Calculated properties

In₄NP₃ in #25; hybrid DFT (HSE06); theoretical occupied-unoccupied gap 0.200 eV
barium copper sulfur fluoride in #129, (100) slab, 16.1 Å film; N12-SX; theoretical energy gap 2.4 eV [measured: BaCuSF (P4/nmm): band gap = 3.2 eV (298 K, bulk, undoped)]
KAuI4 in P21/c; DFT (PBEsol); atomic volume 38 Å³/atom [measured: volume = 38.89 Å³/atom (diffraction)]
Al₄GaIn₃As₈ in #6, S_As defect (site 6 of 8), 1 in 16; TPSS; theoretical maximum bandgap in the neighbourhood of the Fermi energy 0.775 eV; theoretical occupied-unoccupied gap 0.000 eV
HfZr3Ta2N6 in Cm, O substituting for N (next to 2 Hf, 2 Ta and 2 Zr), 1 in 18; hybrid DFT (HSE06); near-Fermi-level density of states (DOS, window half-width ≈ 0.4 eV) 0.284 states/eV per atom
PtRh₂Nb in #123, Ti_Nb defect, 1 in 8; DFT (r2SCAN); near-Fermi-level density of states (DOS, window half-width ≈ 0.4 eV) 0.561 states/eV per atom
tetrataenite (FeNi), Si_Fe defect, 1 in 16; DFT (PBEsol); near-Fermi-level density of states (DOS, window half-width ≈ 0.4 eV) 0.798 states/eV per atom; spin polarization near the Fermi level -27.64 %; net spin magnetic moment per cell 47.2 Bohr magnetons; maximum local spin moment 2.579 Bohr magnetons
Sn2HgS3 in I4/mmm, (100) surface, 7.9 Å film; hybrid DFT (HSE06); theoretical energy gap 1.9 eV